optB88-vdW run on GaAl2P3 in Cc, (010) surface, 17.5 Å film finished: calculated VBM–CBM gap = 1.19 eV
DFT (PBEsol) run on A15 Cr3Pt in Pm-3n, neutral Cr-on-Pt antisite, 32-atom cell finished: DOS within ~0.4 eV of EF = 1.296 states/eV per atom, spin polarization P close to the Fermi level = -0.09 %, maximum local spin moment = 0.026 μ_B
DFT (PBE) run on InAlAsSb in P2221, (110) surface, 8.8 Å film finished: ionization potential = 4.91 eV
RPBE run on CuNa₂O₂ in Immm, No. 71, (010)-oriented surface, 9.1 Å film (remark: doubtful) finished: surface energy = 0.66 J m-2
hybrid DFT (HSE06) run on Zn₅S₃SeTe in Imm2, No. 44, (100)-oriented surface, 3.9 Å film finished: calculated lowest direct band-gap energy E_dir = 2.775 eV
DFT (r2SCAN) run on Bi₂O₂Se in I4/mmm, No. 139, (100)-oriented surface, 7.7 Å film finished: ionization potential = 5.01 eV [measured: Bi2O2Se (I4/mmm): ionisation energy = 5.1 eV (n-type, valence band level)]
DFT (PBE) run on HfNF in P-1, No. 2, (001)-oriented surface, 10.6 Å film finished: conduction band minimum below the vacuum level = 2.95 eV
DFT (PBE) run on Cd₅Se₂Te₃ in Cm, No. 8, Te-site Bi (Bi_Te) (site 1 of 3), 1 in 9 (remark: doubtful: the moment doesn't fit the electron count, so bands are partly filled on this k-mesh) finished: total magnetic moment per cell = 0.556 μ_B, maximum local spin moment = 0.092 μ_B
DFT (PBE) run on MoW₃Si₈ in Cmmm, No. 65, (010)-oriented surface, 7.9 Å film finished: mean distance to the closest neighbouring atom = 2.549 Å, vertical distance between the film's topmost and bottommost nuclei = 6.376 Å, minimum interatomic distance = 2.528 Å
DFT (r2SCAN) run on η2-CuAl, (010)-oriented surface, 8.0 Å film finished: DOS within ~0.2 eV of EF = 0.329 states/eV per atom
PBE+D3(BJ) run on ReMoS₄ in Pm, No. 6 finished: cell length a = 5.460 Å, unit-cell edge length b = 3.113 Å, c lattice constant = 6.279 Å, ρ = 6.668 g/cm^3, mean distance to the closest neighbouring atom = 2.385 Å, cell angle beta (conventional cell) = 106.8 deg
revPBE run on Ti₂ZrHfSe₈ in Pmm2, No. 25, Ti-site Al (Al_Ti) (site 1 of 2), 1 in 4 finished: calculated gap between the highest occupied and lowest unoccupied levels = 0.000 eV
hybrid DFT (HSE06) run on Sn2GeSi5 in Cm, neutral Si-on-Sn antisite (site 2 of 4), 48-atom cell finished: calculated largest eigenvalue gap in the neighborhood of the Fermi level = 0.271 eV, calculated gap between the highest occupied and lowest unoccupied levels = 0.271 eV
DFT (PBEsol) run on LiH in Fm-3m, No. 225 finished: cell length a = 3.984 Å [measured: a = 4.08 Å (NaCl type, 298 K)]
PBE+D3(BJ) run on AsSbI₆ in R3, No. 146, two-dimensional crystal, 1 layer finished: hole conductivity effective mass (directional harmonic mean) = 1.116 mₑ
rev-vdW-DF2 run on VGe₂As in R3m, No. 160, two-dimensional crystal, 3 layers finished: cleavage energy Ecl = 0.70 J m-2
MACE-MPA-0 (machine-learned potential) run on AlCuNi in I4mm, No. 107 finished: average volume per atom = 12.1 Å^3/atom
WC run on MnCdBrCl₃, two-dimensional crystal (remark: doubtful) finished: hole conductivity effective mass (directional harmonic mean) = 1.393 mₑ
DFT (PBEsol) run on TiTa₂C₃ in P-3m1, No. 164 finished: DOS within ~0.2 eV of EF = 0.315 states/eV per atom
DFT (r2SCAN) run on CuPt-type GaInAs₂, (11-20)-oriented surface, 4.2 Å film finished: ionization potential = 5.44 eV
DFT-LDA run on Li2AuGa in F-43m, (110) surface, 6.5 Å film finished: work function = 3.98 eV
HSE06@PBE run on InTe in R3m finished: calculated lowest direct band-gap energy E_dir = 0.673 eV [measured: InTe (tetragonal TlSe-type, I4/mcm): band gap = 0.4 eV (77 K, scanning tunnelling spectroscopy)]
DFT (PBEsol) run on LuAl3 in P63/mmc, (0001) surface, 9.2 Å film finished: surface energy = 1.38 J m-2
PBE+D3(BJ) run on Fe₄SeTe₃ in Amm2, No. 38, two-dimensional crystal, 1 layer (remark: doubtful) finished: DOS within ~0.2 eV of EF = 0.456 states/eV per atom, spin polarization P close to the Fermi level = -7.25 %
DFT-LDA run on Janus PtSSe finished: mean carrier speed at the Fermi energy = 4.153 10⁵ m/s
DFT (PBEsol) run on Pb₂Rh in I4/mcm, No. 140 finished: DOS within ~0.2 eV of EF = 0.542 states/eV per atom
HSE06@PBE run on Al2PSb in Cm, (010) surface, 6.2 Å film (remark: doubtful: the step to a band edge, which was taken from another method's bands, may not hold here) finished: calculated VBM–CBM gap = 0.78 eV
PBE+D3(BJ) run on α-cristobalite-like CO₂ in P4₁2₁2, No. 92, C-site B (B_C), 25% B finished: total magnetic moment per cell = 0.948 μ_B, maximum local spin moment = 0.091 μ_B
r2SCAN+SOC run on PdPtSi₂ in Pmc2₁, No. 26, (010)-oriented surface, 12.0 Å film finished: work function = 4.80 eV
RPBE run on PbCl₂ in Fm-3m, No. 225 finished: calculated lowest direct band-gap energy E_dir = 4.172 eV [measured: PbCl2 (orthorhombic, Pnma): band gap = 4.86 eV (5 K, from n=1 and n=2 excitons, assumed hydrogenic, exciton series)]
DFT (PBE) run on AgGdS₂ in R3m, No. 160 (remark: doubtful: the gap is so narrow that the bands may be inverted) finished: hole conductivity effective mass (directional harmonic mean) = 0.721 mₑ
GLLB-SC run on CdP₂ in I4₁22, No. 98 finished: calculated VBM–CBM gap = 1.26 eV [measured: CdP2 (phase not stated): band gap = 1.93 eV (approximate)]